Calculated properties

crystal  symmetry  case  method  remark  calculated minimum direct band gap [eV]  measured
CsCdAuS$_{2}$  No. 67  -  r²SCANh  -  3.50  -
P-phase NaNbO$_{3}$  No. 57  -  BEEF-vdW  -  2.43  smallest direct gap 4.45 eV (295 K, spectroscopic ellipsometry)
Bi$_{4}$GeTe$_{7}$  No. 164  geometry optimized at the r²SCAN+rVV10 level  LC-ωPBE  -  4.53  band gap 0.22 eV (0 K)
NaSb  No. 14  geometry optimized at the r²SCAN+rVV10 level  G₀W₀@HSE06  -  1.38  band gap 0.82 eV
Na$_{6}$Si$_{3}$OS$_{8}$  No. 14  geometry: r2SCAN  HSE06  -  4.68  -
CsTa₃O₆(SeO₃)₂  P-3m1  on the r2SCAN structure  CAM-B3LYP  -  7.30  -
Cu$_{2}$ZnSnS$_{4}$  No. 82  geometry: r2SCAN  mBJ  -  0.77  -
TlTaS$_{3}$  No. 62  geometry: r2SCAN  G₀W₀@r²SCAN  -  1.33  band gap 0.78 eV (chain structure of edge-sharing double octahedra, powder, optical measurement)
NaInO2  R-3m  -  PBE0  -  4.39  band gap 3.9 eV (powder)
CsPbI2Br  Pnma  -  MS2  -  1.85  -
Tl$_{4}$CdI$_{6}$  No. 128  -  BLYP  it relaxed far from the starting structure  2.29  band gap 2.8 eV
cubic ScN  -  -  B3LYP  -  2.42  smallest direct gap 2.1 eV (rock-salt)
cubic SiP$_{2}$O$_{7}$  No. 205  -  HSEsol  -  8.07  -
LiSrBO$_{3}$  No. 14  -  HSEsol  -  6.49  -
VOCl  Pmmn  on the r2SCAN+U+rVV10 structure  HLE17  -  1.43  band gap 2.1 eV
NaBH4  P42/nmc  -  PBE  -  6.36  -
TiBr$_{2}$  No. 164  -  HSE06+D3  -  2.62  -
Ba$_{5}$In$_{4}$Te$_{4}$S$_{7}$  No. 44  geometry optimized at the r²SCAN+rVV10 level  an optimally tuned hybrid with spin-orbit coupling  -  2.51  band gap 2.13 eV (optical absorption edge)
gamma-Ni$_{2}$SiO$_{4}$  -  -  RPBE  -  1.39  -
wurtzite-derived ZnSiN$_{2}$  -  geometry: r2SCAN  G₀W₀@r²SCAN, plus r²SCAN's shift by spin-orbit coupling  -  5.55  -
CsCl-type CsI  Pm-3m  on the r2SCAN+rVV10 structure  G₀W₀@r²SCAN  -  6.46  band gap 6.2 eV
Na2ZnGe2Se6  I4/mcm  -  B3LYP  -  2.91  -
InI  No. 63  -  PBE  -  1.39  -
Th$_{2}$Se$_{5}$  No. 60  geometry: r2SCAN  mBJ  -  1.06  -
CsCl-type CsAu  Pm-3m  on the r2SCAN structure  LC-ωPBE  -  5.21  -
half-Heusler ZrCoSb  -  -  HSEsol  -  2.56  -
Tl$_{2}$Hg$_{3}$Te$_{4}$  No. 15  -  rev-vdW-DF2  -  0.48  optical gap 0.9 eV (at an unstated temperature)
rutile TiO$_{2}$  -  -  HSE06  -  3.44  smallest direct gap 3.2 eV (rutile)
Pb$_{2}$NbO$_{2}$(SeO$_{3}$)$_{2}$Cl  No. 4  geometry: r2SCAN  G₀W₀@r²SCAN, plus r²SCAN's shift by spin-orbit coupling  -  4.48  -
CsDyZnTe3  Cmcm  -  HSE06, corrected for spin-orbit coupling  4f levels left out  1.91  band gap 2.12 eV (orthorhombic, approximate)
inverse spinel CoGa$_{2}$O$_{4}$  No. 74  r2SCAN+U relaxed structure  CAM-B3LYP  -  5.87  -
alpha-Rh$_{2}$O$_{3}$  -  -  r²SCAN0  -  3.85  Rh2O3 (III, Pbca): band gap 1.2 eV